Simulation summary

1. HfZrTi2O8 [Pm], +1% uniaxial strain along [001]: MACE-MPA-0+D3(BJ) (machine-learned potential) cell volume per atom 19.2 A^3/atom
2. Si$_5$C$_2$Ge$_3$ [I-4m2, tetragonal], +3% isotropic strain within the (001) plane: GFN1-xTB (tight binding) cell volume per atom 18.0 A^3/atom
3. TaSi$_4$C$_5$ [P3m1, trigonal]: PET-OMat-S (machine-learned potential) cell volume per atom 11.2 A^3/atom
4. ZnCaAsI [Pmm2, orthorhombic]: MACE-MPA-0 (machine-learned potential) cell volume per atom 34.9 A^3/atom
5. Ta$_2$SiGe [Immm, orthorhombic]: DFT (r2SCAN) cell volume per atom 16.2 A^3/atom
6. AlScN$_2$ [R-3m, rhombohedral], +2% isotropic strain within the (11-20) plane: vdW-DF-cx cell volume per atom 10.2 A^3/atom
7. MoWGeSi$_3$ [P4mm, tetragonal]: DFT (LDA) cell volume per atom 13.5 A^3/atom
8. Ta2VN3 [P-6]: MACE-MPA-0 (machine-learned potential) cell volume per atom 10.5 A^3/atom
9. RePdSe$_4$ [P3m1, trigonal], pressure: 1.5 GPa: rev-vdW-DF2 cell volume per atom 20.4 A^3/atom
10. Hf$_3$La$_2$SrO$_9$ [P-3m1, trigonal]: SevenNet-0 (machine-learned potential) cell volume per atom 14.2 A^3/atom
11. Ga$_4$SeS$_3$ [P3m1, trigonal], +2.4% isotropic strain within the (0001) plane: PBE+D3(BJ) cell volume per atom 23.2 A^3/atom
12. alpha-quartz SiO$_2$ [P3$_2$21, trigonal]: non-SCC DFTB (tight binding) cell volume per atom 12.3 A^3/atom [measured: volume = 12.55 Å³/atom (diffraction)]